Simulation summary

crystal; symmetry; case; functional; result; observed
GeRu4Si3; R3; -; revPBE; formation energy -0.50 eV/atom; -
Al3In2N6Y; Cm; ε_biax = +1% in the (001) plane, all other strains zero; GGA-PBEsol; "⟨dNN⟩ 1.971 Å; minimum first-shell coordination distance d_min of Y 2.171 Å; longest center-to-vertex distance in the Y coordination polyhedron 2.234 Å"; -
AlGaP2; P3m1; uniaxial strain ∥ [11-20]: -2%; GGA-PBEsol; "lowest zone-centre optic mode frequency (negative when imaginary) 85.20 cm⁻¹; relative permittivity εr (electronic contribution, averaged over directions) 9.431; directionally averaged long-wavelength refractive index 3.071"; -
Ni3Cu3InSn; Pmm2; -; GGA-PBEsol; "density of states N(E) averaged over approximately EF ± 0.2 eV 0.749 states/eV per atom; spin polarization around the Fermi energy -10.49 %; largest atomic spin magnetic moment 0.134 μB"; -
β-Sn; I41/amd; -; r²SCAN; average volume per atom 27.6 Å³ per atom; volume = 27.06 Å³/atom (298 K, diffraction)
SiGe; P63/mmc; -; optB88-vdW; average volume per atom 19.2 Å³ per atom; -
Mg2ZnO3; P-3m1; -2.4% uniaxial strain along [0001]; SevenNet-l3i5+D3(BJ) (machine-learned potential); average volume per atom 9.4 Å³ per atom; -
ReRu; P3m1; -; PET-OMat-S (machine-learned potential); bulk modulus B 307 GPa; -